Compound & Symmetry & System & Theory & Remark & Result & experimental value \\
\hline
SiH3Br (monobromosilane) & #36 & pressure: 1 GPa & r2SCAN+D3(BJ) & - & theoretical lowest direct band-gap energy E_dir 5.270 eV & - \\
Cs2 O5 Se2 & #1 & - & DFT (PBEsol) & - & shear modulus (VRH average) 3.40 GPa; Young's modulus (Voigt–Reuss–Hill average) 9.02 GPa; Poisson's ratio (Voigt–Reuss–Hill average) 0.327; v_L (polycrystal) 1.913 km s⁻¹; aggregate shear-wave velocity V_S 0.970 km s⁻¹; Θ_D (elastic) 109.7 K & - \\
ScAl5N6 & P-4m2 & - & r2SCAN meta-GGA & - & length of lattice vector a 3.143 Å; lattice parameter c 13.41 Å; ρ 3.308 g/cm³; mean NN distance 1.916 Å; shortest Al–X distance (X in the first shell) 1.901 Å; maximum distance from Al to its first-shell neighbors 1.905 Å & - \\
In2O3 (diindium trioxide) & #12 & - & SevenNet-0+D3(BJ) (machine-learned potential) & - & V/N 12.5 Å³/atom & In2O3 (R-3c): volume = 12.61 Å³/atom (diffraction) \\
Al2 Hf1 Ta1 & #123 & - & HSE12 & doubtful & Fermi velocity averaged over the Fermi surface 7.430 10⁵ m/s & - \\
Na2ScO6Br & R-3 & - & rVV10 & - & theoretical bandgap energy 0.63 eV & - \\
In2Al5Sb7 & R3m & - & PET-MAD-S 1.6 (machine-learned potential) & - & elastic modulus C44 20.81 GPa; Poisson's ratio (Voigt–Reuss–Hill average) 0.288; hardness (Vickers, empirical estimate) 3.607 GPa; v_L (polycrystal) 4.149 km s⁻¹; aggregate shear-wave velocity V_S 2.265 km s⁻¹; Θ_D (elastic) 239.4 K & - \\
α-Bi2SeO5 & - & uniaxial [001] strain of +1.6% & rVV10 & without LO-TO splitting & highest-frequency Γ mode without LO–TO splitting 742 1/cm & - \\
Co1 Pt3 & #139 & - & DFT (PBEsol) & - & V/N 14.1 Å³/atom & Co1 Pt3 (Pm-3m): volume = 14.06 Å³/atom (diffraction) \\
Ba2 Cr1 O4 & #139 & - & r2SCAN meta-GGA & - & magnetic moment per atom 0.29 Bohr magnetons per atom & - \\
α-strontium metasilicate & - & biaxially strained by -0.8% in the (100) plane & r2SCAN+SOC & - & theoretical bandgap energy 5.35 eV & - \\
C6 Ti3 W1 Zr2 & #123 & - & HSE06 hybrid DFT & - & E_f -0.75 eV atom⁻¹ & - \\
Ga3AlAsP3 & Pm & - & MACE-MPA-0 (machine-learned potential) & - & V/N 21.5 Å³/atom & - \\
YIrCoO6 & P312 & - & MACE-MPA-0 (machine-learned potential) & not the ground state & bulk elastic modulus 136 GPa & - \\
MgAg2SiS4 & Pmn21 & - & r2SCAN meta-GGA & - & V/N 21.6 Å³/atom & - \\
LaAuZn2Sn & I4mm & - & r2SCAN meta-GGA & - & ρ 8.797 g/cm³; mean NN distance 2.768 Å; length of lattice vector a 4.434 Å; lattice parameter c 11.24 Å; average La-site bond length (16 nearest neighbors) 3.497 Å & - \\
Cu5 La1 & #216 & - & optB86b-vdW & - & V/N 15.3 Å³/atom & - \\
Ag1 Ca1 F4 & #140 & - & optB88-vdW & - & N(E) within ~0.4 eV of E_F 0.440 states/eV per atom & - \\
Ge1 Na1 Sb1 & #186 & biaxially strained by -1% in the (0001) plane & vdW-DF3-opt2 & - & elastic strain energy 0.930 meV/atom; average in-plane normal stress (+ tensile, − compressive) -0.368 GPa & - \\
BaZnO2 (barium zinc oxide) & #63 & biaxially strained by -1.5% in the (001) plane & HSE06 hybrid DFT & - & theoretical bandgap energy 4.05 eV & - \\
thortveitite-type indium digermanate & #12 & shear strain of +2.4% between the [100] and [010] directions & DFT (PBEsol) & - & elastic strain energy 1.120 meV/atom; shear stress τ 1.148 GPa & - \\
BiTeF & P3m1 & +1.6% uniaxial strain along [11-20] & HSE06+D3 & - & theoretical bandgap energy 1.63 eV & - \\
L10 NbIr & - & - & r2SCAN meta-GGA & - & length of lattice vector a 2.863 Å; lattice parameter c 3.865 Å; ρ 14.94 g/cm³; mean NN distance 2.799 Å; avg. distance from Ir to its 12 NNs 2.820 Å & a = 2.848, c = 3.863 Å (diffraction), density = 15.2 g/cm³ (L1_0) \\
Zr8AgAuGa2 & P422 & - & DFT (PBEsol) & - & E_f -0.35 eV atom⁻¹ & - \\
Hf2TiTe6 & C2/m & - & r2SCAN+rVV10 & - & softest optical mode frequency at q = 0 (negative if unstable) 44.30 1/cm & - \\
Ba4 Br1 H1 N2 & #166 & - & vdW-DF3-opt2 & - & CBM effective mass 0.75 m0 & - \\
ordered Ba0.5Sr0.5PbO2 & #123 & - & r2SCAN meta-GGA & - & CBM effective mass 0.16 m0 & - \\
Al1 Mg2 Pd2 & #71 & - & HSEsol & - & theoretical bandgap energy 0.00 eV & - \\
ordered BaZr0.5Ti0.5Se3 & #225 & - & BLYP & - & v_L (polycrystal) 4.024 km s⁻¹; aggregate shear-wave velocity V_S 2.054 km s⁻¹; Θ_D (elastic) 222.4 K & - \\
BaSrSe2O6 & R-3 & - & r2SCAN meta-GGA & - & static dielectric constant ε_0 10.5 & - \\
Be1 Cd2 Hg2 Te5 & #1 & - & PET-OMat-S (machine-learned potential) & - & V/N 33.2 Å³/atom & - \\
As4 Be1 Cd1 Ge2 & #82 & under uniaxial strain of +2% in the [001] direction, other dimensions fixed & r2SCAN meta-GGA & - & softest optical mode frequency at q = 0 (negative if unstable) 72.34 1/cm & - \\